Calculated properties

- Pb2TeS (P4/mmm), at the lattice parameters of In2TeS: PBE calculated band gap 0.00 eV
- NaHF2 (R-3m): r²SCAN calculated band gap 7.87 eV
- body-centered tetragonal indium, +1.2% (001) biaxial strain: PW91 calculated band gap 0.00 eV [lab value: unstrained In (I4/mmm): band gap = 0 eV (a metal, no gap)]
- Al2AsSb (R3m), +0.75% biaxial strain in the (0001) plane: PBE calculated band gap 0.33 eV
- wurtzite zinc telluride: HSE06@PBE calculated band gap 2.24 eV [lab value: ZnTe (P63mc): band gap = 2.3 eV (nanostructure, micro-photoluminescence of single nanowires at room temperature)]
- Sb2Te3, sheet, +0.8% uniaxial strain along a shortest lattice vector: GLLB-SC calculated band gap 1.19 eV
- B3 beryllium selenide: HSE06@PBE calculated band gap 3.52 eV [lab value: band gap = 4.2 eV]
- InGaAs2 (indium gallium arsenide) (P3m1), -1.6% (0001) biaxial strain: r2SCAN+SOC (remark: doubtful: the gap is so narrow that the bands may be crossed or inverted) calculated band gap 0.10 eV [lab value: Ga0.5In0.5As (alloy): band gap = 0.8 eV (polycrystal, 100 K, direct, n = 5e16 to 2.5e18 cm-3, photoconductivity)]
- Pt3NiGeSi3 (Pm), +2.25% shear strain between [001] and [010]: PBE calculated band gap 0.00 eV
- NaNbO3 (R3m): GW (G0W0@PBEsol) calculated band gap 3.93 eV [lab value: NaNbO3 (Pbcm): band gap = 3.4 eV (approximate typical value)]
- AgBiNCl (R3m), at 2 GPa: rev-vdW-DF2 calculated band gap 0.71 eV
- HfPt3Te8 (hafnium platinum telluride) (C2/m): r2SCAN+rVV10 (remark: doubtful: it relaxed to a cell whose proportions differ from the given one's by over 8%) calculated band gap 0.00 eV
- WMoSe4 (P-6m2), +2.25% biaxial strain in the (0001) plane: LDA calculated band gap 0.70 eV [lab value: Mo0.5W0.5Se2 (monolayer, P63/mmc): optical gap = 1.57 eV (monolayer, 300 K, photoluminescence)]
- Pt5TlSi (platinum thallium silicide) (P4/mmm), +1.5% (001) biaxial strain: PBE calculated band gap 0.00 eV
- Pb3SeTe2 (P-6m2): HSE06@PBE calculated band gap 0.78 eV
- Sn2Ge2SeTe3 (Cm), uniaxially strained by +1.6% along [001], zero transverse strain: r²SCAN calculated band gap 0.54 eV
- wurtzite copper iodide: GW (G0W0@PBEsol) calculated band gap 2.01 eV [lab value: CuI (F-43m): band gap = 2.95 eV]
- defect chalcopyrite cadmium gallium selenide: HSE06 calculated band gap 2.42 eV [lab value: band gap = 2.43 eV (single crystal, photoelectric measurements)]
- Mg3Cd5S7Se (P3m1), at the lattice parameters of Mg3Zn5S7Se: PBEsol calculated band gap 1.44 eV
- tin monoxide, sheet, biaxial strain ε_∥ = +3%: PBE calculated band gap 2.57 eV
- AuLi5Cl6 (gold lithium chloride) (R3), uniaxially strained by +1.2% along [0001]: PBE0@PBE calculated band gap 4.79 eV
- La2O2S (P-3m1), on the lattice of Ho2O2S: LDA calculated band gap 2.96 eV
- cubic perovskite LAO, -2% (001) biaxial strain: HSE06 calculated band gap 4.42 eV [lab value: unstrained LaAlO3 (perovskite): band gap = 5.6 eV (d-state bandgap)]
- cubic STO, uniaxially strained by -2.4% along [110]: HSE06 calculated band gap 3.25 eV [lab value: unstrained SrTiO3 (Pm-3m): band gap = 3.22 eV (ellipsometry)]
- zinc-blende gallium antimonide (F-43m): MS2 calculated band gap 0.42 eV [lab value: band gap = 0.7 eV (cubic, 300 K)]
- indium niobate (Cmmm): PW91 calculated band gap 1.99 eV
- CsKHfF6 (cesium potassium hafnium fluoride) (P3m1), +1.2% (0001) biaxial strain: PBE calculated band gap 7.02 eV
- Hg2AsF (R-3m), pressurized to 10 GPa: HSE06 calculated band gap 0.00 eV
- CdZnSe2 (cadmium zinc selenide) (P3m1): PBE0@PBE calculated band gap 2.33 eV [lab value: CdZnSe2 (alloy, F-43m): band gap = 2.1 eV (experimental value quoted from Adachi's 2009 compilation)]
- perovskite BaZrS3 (Pnma): r²SCAN calculated band gap 1.08 eV [lab value: band gap = 1.78 eV (powder, diffuse reflectance)]
- niobium nitride (I41md): HSE06@PBE calculated band gap 1.00 eV [lab value: NbN (phase not stated): band gap = 0 eV (a metal, no gap)]
- WSi3C4 (P3m1): MS2 calculated band gap 0.00 eV